beta-HgS by Stillinger-Weber (force field) -> volume per atom 25.1 Å3/atom [experiment: volume 25.05 Å³/atom (diffraction)]
TiSiO₄ (F4̄3m) by MACE-MPA-0+D3(BJ) (machine-learned potential) -> polycrystalline P-wave velocity 8.685 km/s, polycrystalline transverse sound velocity 3.728 km/s, θ_D from the mean sound velocity 456.7 K
cubic BaTiO₃, (001) biaxial strain, ε = -1.2% by GGA-PBE -> E_strain 3.945 meV per atom, ⟨σ_∥⟩ (tension positive) -3.921 GPa
PbO (P4/nmm) by rVV10 -> volume per atom 20.8 Å3/atom [experiment: volume 19.65 Å³/atom (30 K, diffraction)]